DFT results

F6 Ni1 Pb1 (R-3, rhombohedral) was studied in r2SCAN+U, where its largest atomic magnetic moment equals 1.75 μB, its magnetic polarization J equals 0.00 T and its energetic preference for ferromagnetism over the lowest-lying alternative ordering equals -3 meV per magnetic atom.

double perovskite barium ytterbium niobate was studied in DFT (r2SCAN) (remark: the magnetic order is undecided), where its largest atomic magnetic moment equals 0.94 μB, its magnetic polarization J equals 0.08 T and its energetic preference for ferromagnetism over the lowest-lying alternative ordering equals 0.0 meV per magnetic atom.

Within DFT (PBEsol), Ni5 Rh4 (I4/mmm, tetragonal) is found to have a largest atomic magnetic moment of 0.64 μB, a magnetic polarization J of 0.47 T, an unsigned degree of spin polarisation at EF of 12 % and an energetic preference for ferromagnetism over the lowest-lying alternative ordering of 9 meV per magnetic atom.

F6 Ga1 Mo1 (R-3, rhombohedral) was studied in r2SCAN+U (remark: the magnetic order is undecided), where its largest atomic magnetic moment equals 1.78 μB, its magnetic polarization J equals 0.34 T and its energetic preference for ferromagnetism over the lowest-lying alternative ordering equals 0.0 meV per magnetic atom.

Within vdW-DF3-opt2, Ba4 Cl5 N2 (Immm, orthorhombic) is found to have a largest atomic magnetic moment of 0.14 μB, a magnetic polarization J of 0.00 T and an energetic preference for ferromagnetism over the lowest-lying alternative ordering of -26 meV per magnetic atom.

Within r2SCAN+U, Na3CuFe2O6 (C2/m) is found to have a largest atomic magnetic moment of 4.02 μB and an energetic preference for ferromagnetism over the lowest-lying alternative ordering of -2 meV per magnetic atom.

Within DFT (r2SCAN), Fe3 In1 Sn2 (P6/mmm, hexagonal) is found to have a largest atomic magnetic moment of 2.53 μB, a magnetic polarization J of 0.00 T, an unsigned degree of spin polarisation at EF of 0.00 % and an energetic preference for ferromagnetism over the lowest-lying alternative ordering of -18 meV per magnetic atom.

cobalt monohydride (Fm-3m, cubic) was studied in DFT (r2SCAN), where its largest atomic magnetic moment equals 1.55 μB, its magnetic polarization J equals 0.00 T and its energetic preference for ferromagnetism over the lowest-lying alternative ordering equals -38 meV per magnetic atom. As measured, CoH (Fm-3m) has an ordered moment of 1.3 μB (powder, for Co).

Within r2SCAN+U, ZnCoSi2O6 (C2/c) is found to have a largest atomic magnetic moment of 2.62 μB, a magnetic polarization J of 0.00 T and an energetic preference for ferromagnetism over the lowest-lying alternative ordering of -1 meV per magnetic atom.

Mn1 Rb1 Te2 (I-4m2, tetragonal) was studied in DFT (r2SCAN), where its largest atomic magnetic moment equals 4.16 μB, its magnetic polarization J equals 0.33 T, its unsigned degree of spin polarisation at EF equals 100 % and its energetic preference for ferromagnetism over the lowest-lying alternative ordering equals 31 meV per magnetic atom.

Within r2SCAN+U, SrCaCu(PO4)2 (P-1) is found to have a largest atomic magnetic moment of 0.73 μB, a magnetic polarization J of 0.00 T and an energetic preference for ferromagnetism over the lowest-lying alternative ordering of -1 meV per magnetic atom.

Mn1 O12 Sb4 (P1, triclinic) was studied in r2SCAN+U, where its largest atomic magnetic moment equals 2.56 μB, its magnetic polarization J equals 0.00 T and its energetic preference for ferromagnetism over the lowest-lying alternative ordering equals -2 meV per magnetic atom.

Li3 O8 P2 V1 (C2/m, monoclinic) was studied in r2SCAN+U, where its largest atomic magnetic moment equals 1.55 μB, its magnetic polarization J equals 0.00 T and its energetic preference for ferromagnetism over the lowest-lying alternative ordering equals -2 meV per magnetic atom.

Within r2SCAN+rVV10, Ba1 O6 Te1 V1 (P-31c, trigonal) is found to have a largest atomic magnetic moment of 0.77 μB, a magnetic polarization J of 0.00 T and an energetic preference for ferromagnetism over the lowest-lying alternative ordering of -10 meV per magnetic atom.

Nb12 O29 (C2/m, monoclinic) was studied in DFT (r2SCAN) (remark: the magnetic order is undecided), where its largest atomic magnetic moment equals 0.10 μB, its magnetic polarization J equals 0.03 T, its unsigned degree of spin polarisation at EF equals 57 % and its energetic preference for ferromagnetism over the lowest-lying alternative ordering equals 7 meV per magnetic atom.

Within DFT (r2SCAN), Heusler Co2FeGe is found to have a largest atomic magnetic moment of 3.12 μB, a magnetic polarization J of 1.51 T and an unsigned degree of spin polarisation at EF of 100 %. As measured, it has a saturation moment per atom of 1.42 μB (polycrystal, saturation magnetisation at 5 K).

YFe5Si3 (P4/mmm) was studied in DFT (r2SCAN), where its largest atomic magnetic moment equals 2.63 μB, its magnetic polarization J equals 1.15 T, its unsigned degree of spin polarisation at EF equals 20 % and its energetic preference for ferromagnetism over the lowest-lying alternative ordering equals 20 meV per magnetic atom.

Within DFT (r2SCAN), alpha-quartz-type FePO4 (P3121) is found to have a largest atomic magnetic moment of 3.76 μB, a magnetic polarization J of 0.00 T and an energetic preference for ferromagnetism over the lowest-lying alternative ordering of -24 meV per magnetic atom. In experiments on FePO4 (Pnma), the ordered moment is 4.15 μB (for Fe, at 2 K, by neutron diffraction, on a powder).

Cu5 Ni3 (Cmmm, orthorhombic) was studied in OFR2 (remark: the magnetic order is undecided), where its largest atomic magnetic moment equals 0.20 μB, its magnetic polarization J equals 0.00 T, its unsigned degree of spin polarisation at EF equals 0.00 % and its energetic preference for ferromagnetism over the lowest-lying alternative ordering equals -2 meV per magnetic atom.

Cr1 O1 Sc1 Se2 (Pnma, orthorhombic) was studied in DFT (r2SCAN), where its largest atomic magnetic moment equals 2.57 μB, its magnetic polarization J equals 0.40 T and its energetic preference for ferromagnetism over the lowest-lying alternative ordering equals 1 meV per magnetic atom.

Ni3 Si6 U2 (Cmmm, orthorhombic) was studied in DFT (r2SCAN), where its largest atomic magnetic moment equals 2.20 μB, its magnetic polarization J equals 0.00 T and its unsigned degree of spin polarisation at EF equals 0.00 %.

SmCrO3 (Pnma) was studied in r2SCAN+U (remark: 4f moments left out), where its largest atomic magnetic moment equals 2.38 μB, its magnetic polarization J equals 0.00 T and its energetic preference for ferromagnetism over the lowest-lying alternative ordering equals -37 meV per magnetic atom.

Within DFT (r2SCAN), Cr1 Na1 Se2 (R-3m, rhombohedral) (remark: the magnetic order is undecided) is found to have a largest atomic magnetic moment of 2.97 μB, a magnetic polarization J of 0.42 T and an energetic preference for ferromagnetism over the lowest-lying alternative ordering of 0.0 meV per magnetic atom. In the lab, Cr1 Na1 Se2 (R-3m) shows an ordered moment of 2.36 μB (for Cr, powder neutron diffraction) and a saturation moment per atom of 0.75 μB (single crystal, in a saturating field, 2 K, SQUID magnetometry).

LiAg6F12 (R-3) was studied in DFT (r2SCAN) (remark: the magnetic order is undecided), where its largest atomic magnetic moment equals 0.49 μB, its magnetic polarization J equals 0.22 T, its unsigned degree of spin polarisation at EF equals 100 % and its energetic preference for ferromagnetism over the lowest-lying alternative ordering equals 4 meV per magnetic atom.